DFT results

r²SCAN run on Zr3AlN (No. 63), +1% axial strain in the [010] direction finished: unit-cell parameter a = 3.364 angstrom, unit-cell parameter b = 11.66 angstrom, cell length c = 8.963 angstrom, theoretical density = 5.943 g/cm^3, mean nearest-neighbour (NN) spacing = 2.398 angstrom, minimum distance from N to its nearest neighbors = 2.267 angstrom; vs experiment: Zr3AlN (Cmcm): a = 3.369, b = 11.498, c = 8.982 Å (single crystal, single-crystal X-ray diffraction, on the paper's own axes)
PBEsol run on Mg2InVO6 (No. 146) finished: unit-cell parameter a = 5.199 angstrom, cell length c = 13.63 angstrom, theoretical density = 4.846 g/cm^3, mean nearest-neighbour (NN) spacing = 1.919 angstrom